PBE predicts that tetragonal Ag₂NiSn [P4/nmm] has a DOS within ~0.2 eV of E_F of 0.431 states/eV per atom. MACE-MPA-0 (machine-learned potential) predicts that tetragonal NbW₄GeSi₉ [I4mm] has a wavenumber of the lowest-lying optical phonon at the Brillouin zone centre (negative if imaginary) of 64.48 cm^-1. revPBE+D3(BJ) gives wurtzite gallium(III) antimonide a calculated VBM–CBM gap of 0.17 eV. In experiments on GaSb (P63mc), the band gap is 0.84 eV (nanostructure, monochromated valence EELS onset). LDA gives a 2D slab of MoSSe (uniaxially strained in-plane by +1.6%, normal to a shortest lattice vector) a calculated VBM–CBM gap of 1.69 eV.